Simulation summary

We ran mBEEF on NiTiZr2 (P4mm) and found that its atomic volume is 17.9 Å^3/atom.
When Na2Cu2HfTe4 (C2/m) is calculated with r2SCAN+D3(BJ)-ATM, the calculated band-gap energy is 0.00 eV.
When Al2Ga2P3N (R3m) is calculated with r²SCAN, the formation energy per atom is -0.54 eV/atom.
When SrRhGe3 (I4mm) (at 2.5 GPa) is calculated with HSE06, the atomic volume is 19.5 Å^3/atom.
We ran rVV10 on Al2Ga2Te5S (Cm) and found that its formation energy referenced to the Cmc21 phases of GaAlS3 and GaAlTe3 is 29.04 meV per atom.
When YCd2AsO6 (R3) is calculated with r²SCAN, the calculated band-gap energy is 2.50 eV.
We ran r²SCAN on defect chalcopyrite cadmium indium telluride and found that its atomic volume is 36.4 Å^3/atom. When it is measured, the volume is 34.10 Å³/atom (diffraction).
We ran HSE06 on Ni2YbSi2 (I4/mmm) (-0.75% biaxial strain in the (100) plane) and found that its atomic volume is 14.9 Å^3/atom.
We ran rev-vdW-DF2 on Ge2SeTe (R3m) (remark: without LO-TO splitting) and found that its highest optical phonon frequency at Γ is 208 cm-1.
When SnPbSSe (R3m) (+2.4% biaxial strain in the (0001) plane) is calculated with r²SCAN (remark: without LO-TO splitting), the highest optical phonon frequency at Γ is 220 cm-1.
When NbMgSb (P4/nmm) is calculated with LDA, the atomic volume is 20.7 Å^3/atom.
We ran r²SCAN on ScAlN2 (P4/mmm) (+3.6% biaxial strain in the (001) plane) and found that its atomic volume is 10.5 Å^3/atom.
We ran DD-RSH-CAM on tantala (Ta2O5) (Pmmn) and found that its calculated minimum direct band gap is 4.958 eV. In the lab, Ta2O5 (Amm2) shows a band gap of 4.0 eV (powder, diffuse reflectance).
When PbSrBa2Se4 (P2/m) (+1.5% biaxial strain in the (001) plane) is calculated with GW (G0W0@HSE06), the calculated band-gap energy is 3.24 eV.
We ran PBEsol on Sr4Rb3KAs4 (I4mm) and found that its formation energy per atom is -0.77 eV/atom.
When Ni2LaMgP2 (P-3m1) (-1.5% biaxial strain in the (11-20) plane) is calculated with PBEsol, the average DOS within approximately ±0.2 eV of the Fermi level is 0.460 states/eV per atom, the strain energy is 5.005 meV per atom and the half-trace of the in-plane stress tensor (compression negative) is -3.638 GPa.